{"formula": "CdSnSb2", "sg": "R3m", "xc": "PET-OMat-S (machine-learned potential)", "volume [Å³ per atom]": 36}
{"formula": "MnP-type nickel germanide (010)", "case": "6.9 Å thick film", "xc": "DFT (LDA)", "density of states within about 0.4 eV of the Fermi level [states/eV per atom]": 0.521}
{"formula": "NaH", "sg": "Fm-3m", "xc": "rev-vdW-DF2", "volume [Å³ per atom]": 14, "lab value": "volume 14.53 Å³/atom (diffraction)"}
{"formula": "Ta2W2TiC5", "sg": "I4/mmm", "xc": "DFT-PBEsol", "remark": "without LO-TO splitting", "highest zone-center phonon frequency [cm⁻¹]": 729}
{"formula": "ZnGeN2", "sg": "R3m", "case": "(11-20) surface, 6.4 Å film", "xc": "DFT (LDA)", "calculated band gap [eV]": 0.7, "lab value": "bulk ZnGeN2 (orthorhombic, Pna21): band gap 3.3 eV (direct)"}
{"formula": "B2PSb", "sg": "P3m1", "case": "(11-20) surface, 8.7 Å film", "xc": "HSE03", "calculated band gap [eV]": 0.8}
{"formula": "GaAl4As3Sb2 (11-20)", "sg": "R3m", "case": "8.3 Å thick film", "xc": "DFT (LDA)", "electron affinity [eV]": 4.3}
{"formula": "VTaO4", "sg": "Cmmm", "case": "neutral vanadium-on-tantalum antisite defect, 24-atom cell, μi = μi(pure element)", "xc": "revTPSS", "remark": "doubtful: it includes the strain energy of another functional's geometry", "formation energy [eV]": 0.9}
{"formula": "hafnium pentatelluride (HfTe5)", "sg": "Cmcm", "case": "2D form, 1L", "xc": "PBE+D3(BJ)", "remark": "doubtful: the k-mesh, or the interpolation on it, may be too coarse", "cleavage energy [J/m²]": 0.4}
{"formula": "WMoGe2Si2", "sg": "Amm2", "case": "point defect Hf_W, Hf doping level: 25%", "xc": "DFT-PBEsol", "density of states within about 0.4 eV of the Fermi level [states/eV per atom]": 0.245}
{"formula": "In6Al5GaP10As2", "sg": "P1", "xc": "PET-OMAD-S (machine-learned potential)", "shear modulus (Hill average) [GPa]": 33.72, "Young's modulus (Hill average) [GPa]": 87.24, "highest zone-centre vibration of the computed cell [cm⁻¹]": 425.3, "energy of mixing from In3Ga3P5As and In3Al3P5As in the Cm structure [meV/atom]": 0.809, "Poisson's ratio (Hill average)": 0.294, "Vickers hardness (empirical estimate) [GPa]": 5.091}
{"formula": "Mg2Ge3O8", "sg": "C2/m", "xc": "PBE+D3(BJ)", "calculated band gap [eV]": 3.3}